DFT results

Task: estimate the PBE result for the (11-20) hexagonal gallium phosphide surface (d<sub>slab</sub> = 9.7 Å).
Answer: specific surface energy 0.65 J/m2
Experiment gives GaP (F-43m) a surface energy of 2 J/m² (single crystal, (111) face, indentation bend fracture).

Task: estimate the PBEsol result for sodium iron arsenide (P4/nmm).
Answer: computed VBM–CBM gap 0.00 eV

Q: What does PBE+D3(BJ) give for the neutral point defect v<sub>Al</sub> in a sheet of aluminum nitride (calculated in a cell of 32 atoms)?
A: The net μ<sub>spin</sub> per cell is 3 μB and the highest spin moment of any atom is 0.942 μB.

Q: What does PBE give for Pb substituting for Bi in NiAs-type PtBi (P63/mmc) (1 in 16) (remark: doubtful: it includes the strain energy of another functional's geometry)?
A: The ΔE<sub>sub</sub> is 0.00 eV.

Q: What does r2SCAN give for Sn3N4 (I41/amd)?
A: The computed widest band gap in the vicinity of the Fermi level is 0.612 eV and the computed energy gap between occupied and unoccupied states is 0.612 eV.
In the lab, Sn3N4 (γ, spinel, Fd-3m) shows a band gap of 1.55 eV.

Q: What does LDA give for a two-dimensional crystal of 1T-vanadium ditelluride (3-layer) (remark: doubtful)?
A: The work function φ is 4.80 eV.
In experiments on VTe2 (P-3m1), the work function is 4.7 eV (film, 1 layer, (001) face, 300 K, synchrotron photoemission).

Q: What does PET-OMAD-S (machine-learned potential) give for the (11-20) ferroelectric lithium niobate surface (d<sub>slab</sub> = 10.1 Å)?
A: The specific surface energy is 1.11 J/m2.

Q: What does MACE-MPA-0 (machine-learned potential) give for D019 WIr3 (P63/mmc)?
A: The atomic volume is 14.7 Å³/atom.
As measured, it has a volume of 14.35 Å³/atom (diffraction).

Task: estimate the HSE06@PBE result for a two-dimensional crystal of SnGeSb<sub>4</sub>Te<sub>8</sub> (P2/m) (layer number N = 1).
Answer: computed VBM–CBM gap 0.87 eV

Q: What does PBE give for the (11-20) SnGeSSe surface (R3m) (d<sub>slab</sub> = 6.0 Å) (remark: doubtful: it includes the strain energy of another functional's geometry)?
A: The specific surface energy is 0.40 J/m2.

Q: What does PBEsol give for the (100) MoGeSi surface (I4mm) (d<sub>slab</sub> = 4.9 Å)?
A: The work function φ is 4.84 eV.

Task: estimate the PBEsol result for the (110) surface of Zn2GeO4 (I-42d) (12.6 Å film).
Answer: conduction band minimum below the vacuum level 5.51 eV

Q: What does PBE give for SrCaPt<sub>6</sub>O<sub>8</sub> (strontium calcium platinum oxide) (Pm-3)?
A: The atomic volume is 12.7 Å³/atom.

Task: estimate the LDA result for a two-dimensional crystal of InGaSSe (R3m) (2-layer).
Answer: computed smallest direct gap 1.286 eV

Q: What does PBEsol give for the (0001) surface of β-Ge3N4 (P63/m) (6.2 Å film)?
A: The conduction band minimum below the vacuum level is 5.13 eV.

Q: What does PBE give for the point defect N<sub>O</sub> (site 3 of 4) in LiScBi<sub>2</sub>O<sub>7</sub> (lithium scandium bismuth oxide) (C2) (dopant: N, 4.76%)?
A: The net μ<sub>spin</sub> per cell is 1.002 μB and the highest spin moment of any atom is 0.674 μB.

Q: What does MACE-MPA-0 (machine-learned potential) give for the point defect Si<sub>In</sub> (site 2 of 3) in In<sub>3</sub>Al<sub>2</sub>AsSb<sub>4</sub> (Cm) (1/9 substitution)?
A: The ΔE<sub>sub</sub> is 0.95 eV.

Q: What does r2SCAN give for the (010) surface plane of TiVSi<sub>4</sub> (titanium vanadium silicide) (Amm2) (d<sub>slab</sub> = 3.5 Å)?
A: The work function φ is 4.64 eV.

Task: estimate the PET-OMat-S (machine-learned potential) result for fcc cobalt.
Answer: K<sub>0</sub> 169 GPa
When Co (Fm-3m) is measured, the bulk modulus is 187 GPa (fcc).

Q: What does PW91 give for the (001) bismuth disulfide surface (C2/m) (d<sub>slab</sub> = 4.4 Å)?
A: The VBM depth below vacuum is 5.63 eV.

Task: estimate the PBE result for the neutral point defect v<sub>Bi</sub> in alpha-bismuth ferrite (calculated in a cell of 30 atoms).
Answer: computed energy gap between occupied and unoccupied states 0.000 eV

Q: What does PBE give for Cd4HgTe5 (Imm2)?
A: The atomic volume is 36.5 Å³/atom.

Q: What does PBEsol give for InAlS<sub>3</sub> (indium aluminum sulfide) (P6<sub>3</sub>/mmc)?
A: The lattice parameter along the a axis is 3.937 Å and the c lattice constant is 15.21 Å.

Task: estimate the PBEsol result for YFe<sub>3</sub> intermetallic (R-3m).
Answer: lattice parameter along the a axis 4.982 Å and c lattice constant 23.82 Å
Measurements on it find a = 5.133, c = 24.6 Å (PuNi3 type).